Computed values

Q: What does r²SCAN+rVV10 give for CeNp₂Se₆Tl₂ (#12)?
A: The on-site magnetic moment m_Ce is 0.83 μB and the on-site magnetic moment m_Np is 3.48 μB.

Task: estimate the r2SCAN result for Co₂FeGa₂Ir₂Ti (#115).
Answer: on-site magnetic moment m_Ti -0.19 μB, on-site magnetic moment m_Fe 3.17 μB, on-site magnetic moment m_Co 1.54 μB and on-site magnetic moment m_Ir 0.22 μB

Task: estimate the r²SCAN+U result for EuCo3O6 (C2/m).
Answer: on-site magnetic moment m_Eu 6.02 μB

Q: What does r2SCAN give for EuRhO3 (Pnma)?
A: The on-site magnetic moment m_Eu is 6.08 μB and the on-site magnetic moment m_Rh is -0.11 μB.

Task: estimate the r²SCAN+U result for FeLa₂NiO₆ (#12).
Answer: on-site magnetic moment m_Ni 1.48 μB and on-site magnetic moment m_Fe 3.73 μB

Q: What does r2SCAN give for Ce₃Na₄S₈Y (#166)?
A: The on-site magnetic moment m_Ce is 0.99 μB.

Task: estimate the r2SCAN result for Ba₂CaRhSr (#123).
Answer: on-site magnetic moment m_Sr 0.11 μB and on-site magnetic moment m_Rh 0.05 μB

Task: estimate the r²SCAN+rVV10 result for CaPuBr4 (C2/m).
Answer: on-site magnetic moment m_Pu 5.49 μB

Task: estimate the r2SCAN result for Co₂Ni₅Pd (#55).
Answer: on-site magnetic moment m_Co 2.11 μB and on-site magnetic moment m_Pd 0.28 μB

Q: What does r²SCAN+rVV10 give for Ba₂BiEuNa₃Sb₂ (#38)?
A: The on-site magnetic moment m_Eu is 6.96 μB and the on-site magnetic moment m_Sb is -0.03 μB.

Q: What does r2SCAN give for Sc6Mg2CN (Fm-3m)?
A: The on-site magnetic moment m_Sc is 0.09 μB, the on-site magnetic moment m_Mg is 0.09 μB and the on-site magnetic moment m_C is -0.04 μB.

Q: What does r2SCAN give for Heusler Co2NbAl (Fm-3m)?
A: The on-site magnetic moment m_Co is 1.20 μB and the on-site magnetic moment m_Nb is -0.10 μB.
Experimentally, it has an ordered moment of 0.67 μB (for Co).

Q: What does r²SCAN+rVV10 give for Cl₆Cs₂NaPu (#87)?
A: The on-site magnetic moment m_Pu is 4.68 μB.

Task: estimate the r2SCAN result for AlBa₂NpS₆ (#225).
Answer: on-site magnetic moment m_Np 2.35 μB and on-site magnetic moment m_S -0.08 μB

Task: estimate the r2SCAN result for MnZn3 (P63/mmc).
Answer: on-site magnetic moment m_Mn 3.75 μB and on-site magnetic moment m_Zn -0.05 μB
In the lab, MnZn3 (α) shows an ordered moment of 2.5 μB (for Mn, neutron diffraction).

Q: What does r²SCAN+U give for Cs₂F₅KOV (#107)?
A: The on-site magnetic moment m_V is 0.75 μB and the on-site magnetic moment m_O is -0.11 μB.